Computed values

compound & space group & method & average volume per atom [Å^3/atom] & lab value \\
\hline
BaKCl3 & P3m1 & HSE & 32 & - \\
Li2CaHfF8 & I-4 & r²SCAN & 11 & volume = 11.43 Å³/atom (diffraction) \\